Calculated properties

Crystal, Symmetry, experimental value, Theory, Remark, Result
PuOBr (plutonium oxybromide), "P4/nmm, No. 129", -, r²SCAN+U, -, E_VBM − E_VBM(opposite spin) 2.25 eV; spin splitting between the conduction band edges 1.21 eV
BiNbO4, C2/c, -, r²SCAN with spin–orbit coupling, -, valence-band spin splitting Δ_v 0.00 meV; valence-band spin-splitting coefficient α 0.00 eV Å; energy separation of the spin-split conduction bands 0.00 meV; CB spin-splitting coefficient α 0.00 eV Å
CsNpO4, "P4/mmm, No. 123", -, r2SCAN meta-GGA, -, mean Bader basin volume V_Bader of Cs 36.1 Å³; mean Bader basin volume V_Bader of Np 13.4 Å³; mean Bader basin volume V_Bader of O 16.2 Å³
Bi2Se3 (bismuth(III) selenide), "P21/m, No. 11", Bi2Se3 (R-3m): electron mass 0.155 m_e, r²SCAN+rVV10, -, electron effective mass m* 0.20 m0
ErO(OH), P21/m, -, r2SCAN meta-GGA, 4f levels left out, ΔE_hull 0.0 meV per atom; volumetric mass density 7.85 g/cc
K2Pd3As, "R-3m, No. 166", -, r2SCAN meta-GGA, -, Pd 4d PDOS at E_F (states/eV/Pd atom) 0.23; As 4s PDOS at E_F (states/eV/As atom) 0.002; As 4p PDOS at E_F (states/eV/As atom) 0.44
Y2PtAu, "P21/m, No. 11", -, r2SCAN meta-GGA, -, formation energy from the elements -1.2 eV per atom
CaIr2Al4, "Pnma, No. 62", -, r2SCAN meta-GGA, -, hyperbolic bandwidth 0.00 eV; mean imaginary part of the interband dielectric function from 800 to 2500 nm 48
Y4FeIn, C2/c, -, r2SCAN meta-GGA, -, DOS at the Fermi level 0.74 per eV per atom
Ca5PdPt2, "I4/mcm, No. 140", -, r2SCAN meta-GGA, -, CIELAB lightness L* 76; CIE a* 6; CIELAB b* 6; C*_ab 9
SrSn3Te4, "P4/mmm, No. 123", -, r²SCAN+rVV10 shifted to the HSE06 gap, -, refractive index perpendicular to the c axis at 589 nm 2.95; index of refraction along c at a wavelength of 589 nm 4.19
ZrPt4Al3, "R-3m, No. 166", -, r2SCAN meta-GGA, -, reflectance (λ = 450 nm) 46 %; reflectance (λ = 550 nm) 57 %; reflectance (λ = 633 nm) 58 %; reflectance (λ = 650 nm) 60 %
Ni(NH3)2C2O4, "C2/c, No. 15", "volume 10.17 Å³/atom (293 K, diffraction)", r²SCAN+U+rVV10, -, mean atomic volume 10 Å3/atom
BaSrAgZn, "F-43m, No. 216", -, r2SCAN meta-GGA, -, wavelength of the reflectance dip 520 nm; reflectivity at the bottom of the spectral dip 39 %
Sr2AgZn4Al3, "P-4m2, No. 115", -, r2SCAN meta-GGA, -, Zn–Al nearest-neighbor distance 2.57 Å; Ag–Zn nearest-neighbor distance 2.62 Å; Sr–Al nearest-neighbor distance 3.39 Å
Ca2Al2Ge3, "C2/m, No. 12", -, r2SCAN meta-GGA, -, formation energy from the elements -0.5 eV per atom
Cu3Zn2Ga8, "P2/m, No. 10", -, r2SCAN meta-GGA, -, interband contribution to ε_2 at 0.5 eV 157; interband contribution to ε_2 at 0.75 eV 94; interband contribution to ε_2 at 1 eV 65; interband contribution to ε_2 at 1.25 eV 51; interband contribution to ε_2 at 1.5 eV 40; interband contribution to ε_2 at 2 eV 30
La2Ni3RhGe4, "P-4m2, No. 115", -, r2SCAN meta-GGA, -, free-carrier plasma frequency 3.80 eV; rms Fermi velocity ⟨v_F²⟩^(1/2) 4.15 ×10⁵ m/s; resistivity–mean free path product (ρλ) 15.1 ×10⁻¹⁶ Ω m²; smallest intraband plasma frequency 2.20 eV; largest principal value of ω_p 4.39 eV; resistivity scaling figure of merit ρλ for the best axis 11.4 ×10⁻¹⁶ Ω m²
Ba4HfAs4, "P42/nmc, No. 137", -, r²SCAN+rVV10, -, electron effective mass m* 0.67 m0
TiNiZn2, "I4/mmm, No. 139", -, r2SCAN meta-GGA, -, Ti 3d PDOS at E_F (states/eV/Ti atom) 0.94; Ni 3d PDOS at E_F (states/eV/Ni atom) 0.46; Zn 3d PDOS at E_F (states/eV/Zn atom) 0.010
Hf3Rh2CuGaAl2, "Amm2, No. 38", -, r2SCAN meta-GGA, -, formation energy from the elements -0.8 eV per atom
Ca(PF6)F, "P-1, No. 2", -, r2SCAN meta-GGA, -, electron effective mass at 38° from the b axis 0.59 m0; effective electron mass at 38° to the ab-plane normal 0.70 m0; electron effective mass at 5° from the normal to the bc plane 0.76 m0
Ba3Pt3Zn8, Immm, -, r2SCAN meta-GGA, -, unscreened plasma energy of the conduction electrons 3.66 eV; smallest eigenvalue of the unscreened plasma frequency tensor 2.63 eV; energy of the lowest plasmon mode 10.04 eV; LSPR quality factor −ε′/ε″ (λ = 633 nm) 0.43; solar absorptance α_s (opaque) 41 %; visible transmittance T_vis at a film thickness of 10 nm 37 %
Ba5Pd2Au, I4/mcm, -, r2SCAN meta-GGA, -, ⟨q_Bader⟩(Ba) 0.96 e; ⟨q_Bader⟩(Pd) -1.48 e; ⟨q_Bader⟩(Au) -1.84 e